PBE+D3(BJ) run on rhombohedral Sb2Se2Te (R-3m), [1-100] axis strained by -1.5%, remaining dimensions unchanged finished: average nearest-neighbor distance ⟨dNN⟩ = 2.861 angstrom, minimum distance from Te to its nearest neighbors = 3.119 angstrom, distance from tellurium to the furthest atom in its first coordination sphere = 3.123 angstrom
PBE run on MgZnSe2 (P3m1), -0.5% uniaxial strain along [1-100] finished: strain energy Es = 0.124 meV per atom, uniaxial normal stress (compression negative) = -0.274 GPa
MACE-MPA-0 (machine-learned potential) run on hexagonal tungsten tantalum molybdenum phosphide (W2TaMoP4) (P-6m2) finished: atomic volume = 14 Å^3/atom
SevenNet-l3i5 (machine-learned potential) run on rhombohedral Ag-Cu-Ni-Sn compound Ag3Cu2NiSn2 (R3m), at 12 gigapascals finished: atomic volume = 15 Å^3/atom
PBEsol run on K2NiF4-type Ba2RuO4 (I4/mmm), +2% uniaxial strain along [100] finished: atomic volume = 15 Å^3/atom
PET-OMAD-S (machine-learned potential) run on hexagonal CsCdBr3 finished: atomic volume = 34 Å^3/atom [observed: CsCdBr3 (P63mc): volume = 34.87 Å³/atom (293 K, diffraction)]
LDA run on rhombohedral CoBi2GeO6 (R3) finished: atomic volume = 12 Å^3/atom
LDA run on trigonal WMoSeSTe2 (P3m1), [11-20] axis strained by +1.6%, remaining dimensions unchanged finished: conduction-band effective mass = 0.87 m0
PBE run on orthorhombic CdZnSeTe (Pmm2), (100)-plane biaxial strain: -2.4%, cell clamped out of plane finished: frequency of the lowest Γ-point optical mode (negative values denote imaginary frequencies) = 40.23 cm-1
GLLB-SC run on orthorhombic Al2AsSb (Pmn21), -3% uniaxial deformation along [010] finished: hole eff. mass (directional harmonic avg.) = 0.338 m0
PBEsol run on monoclinic Cd4S2SeTe (Cm), +1.5% uniaxial deformation along [010] finished: distance from cadmium to the furthest atom in its first coordination sphere = 2.771 angstrom, ⟨ε⊥⟩ = -0.555 %
PBE run on monoclinic Co-Al compound CoAl5 (P2/m), (001) in-plane biaxial strain of -1% finished: DOS near EF (about ±0.2 eV) = 0.373 states/eV per atom, strain energy Es = 1.556 meV per atom, mean in-plane stress (negative in compression) = -1.679 GPa
PET-MAD-S 1.6 (machine-learned potential) run on rhombohedral ZnGeTi2O6 (R3), (0001) in-plane biaxial strain of -3% finished: strain energy Es = 15.53 meV per atom, mean in-plane stress (negative in compression) = -7.794 GPa
HSE06@PBE run on tetragonal Ru2Si3, (001) in-plane biaxial strain of +1.5% finished: calculated VBM–CBM gap = 0.7 eV [observed: unstrained Ru2Si3 (tetragonal (high-temperature), P-4c2): band gap = 0.44 eV (high-temperature phase, from resistivity, resistivity vs temperature)]
PBEsol run on hexagonal Hf-Cr-Al compound Hf3Cr2Al3 (P63/mcm) finished: DOS near EF (about ±0.4 eV) = 0.799 states/eV per atom
PBE run on Hf2TaC3 (I4/mmm) finished: bulk modulus = 268 GPa
PET-OMat-S (machine-learned potential) run on rhombohedral Li-Au-In-Pb compound Li4AuInPb2 (R-3m) finished: frequency of the lowest Γ-point optical mode (negative values denote imaginary frequencies) = 30.84 cm-1
MACE-MPA-0 (machine-learned potential) run on orthorhombic Mg-Zr-Sn compound Mg14ZrSn (Amm2) finished: enthalpy of formation = 0.0 eV per atom
r2SCAN+D3(BJ) run on hexagonal molybdenum rhenium sulfide (MoReS4) (P-6m2) finished: atomic volume = 18 Å^3/atom
GW (G₀W₀@LDA) run on tetragonal titanium oxide (TiO2) (P42/nmc) finished: calculated VBM–CBM gap = 3.9 eV [observed: TiO2 (tetragonal): band gap = 3.1 eV]
PBE run on monoclinic tantalum vanadium oxide (Ta3VO10) (Pm) (remark: doubtful) finished: conduction-band effective mass = 2.90 m0
PBEsol run on tetragonal lanthanum iron phosphide (LaFe2P2) (I4/mmm) finished: mass density = 6.791 g/cc, average nearest-neighbor distance ⟨dNN⟩ = 2.367 angstrom, cell parameter a = 3.785 angstrom, unit-cell parameter c = 10.67 angstrom, ⟨dNN⟩ (Fe site, 4-fold coordination) = 2.181 angstrom [observed: a = 3.838, c = 11.006 Å (295 K)]
PET-OMat-S (machine-learned potential) run on cubic thallium calcium fluoride (TlCaF3) (Pm-3m) finished: longitudinal sound velocity vl (polycrystalline) = 3.873 km s⁻¹, S-wave velocity of the polycrystalline material = 2.085 km s⁻¹, Debye temperature (elastic) = 262.7 K
PET-MAD-S 1.6 (machine-learned potential) run on tetragonal GeSb2S2Te2 (I-4m2) finished: enthalpy of formation = 0.0 eV per atom
PBEsol run on VCo2NiSi2 (Pmc21), +2.4% biaxial strain in the (001) plane finished: DOS near EF (about ±0.4 eV) = 0.975 states/eV per atom, spin polarization around the Fermi energy = 14.68 %, largest local spin magnetic moment μ_spin = 0.934 Bohr magnetons
SevenNet-0 (machine-learned potential) run on cubic iridium indium tin oxide (IrIn6Sn2O8) (Fm-3m) finished: G_VRH = 20.04 GPa, E_VRH = 56.20 GPa, elastic stiffness constant C11 = 163.2 GPa, elastic stiffness constant C12 = 62.63 GPa, elastic stiffness constant C44 = 9.61 GPa, Poisson's ratio νH in the Hill approximation = 0.403
PBEsol run on orthorhombic Pt-Zn-Sn compound Pt10Zn3Sn3 (Amm2), (100) in-plane biaxial strain of +1.2% finished: distance from zinc to the furthest atom in its first coordination sphere = 3.071 angstrom, ε⊥ (normal to the (100) plane) = -1.547 %
PBEsol run on monoclinic CdCoSeTe (Cm), constrained to the CdMnSeTe lattice finished: DOS near EF (about ±0.4 eV) = 0.656 states/eV per atom, largest local spin magnetic moment μ_spin = 1.944 Bohr magnetons
PBE+D3(BJ) run on monoclinic Ga4PAs3 (Pm) finished: atomic volume = 23 Å^3/atom
r2SCAN run on Ta3AlC2 MAX phase, [0001] axis strained by -2.25%, remaining dimensions unchanged finished: DOS near EF (about ±0.4 eV) = 0.181 states/eV per atom, strain energy Es = 9.043 meV per atom, uniaxial normal stress (compression negative) = -9.698 GPa
MACE-MPA-0 (machine-learned potential) run on WCrO6 (P4/mmm) finished: frequency of the lowest Γ-point optical mode (negative values denote imaginary frequencies) = -456.0 cm-1
r2SCAN run on hexagonal FeGe, non-spin-polarized (remark: doubtful) finished: DOS near EF (about ±0.4 eV) = 1.454 states/eV per atom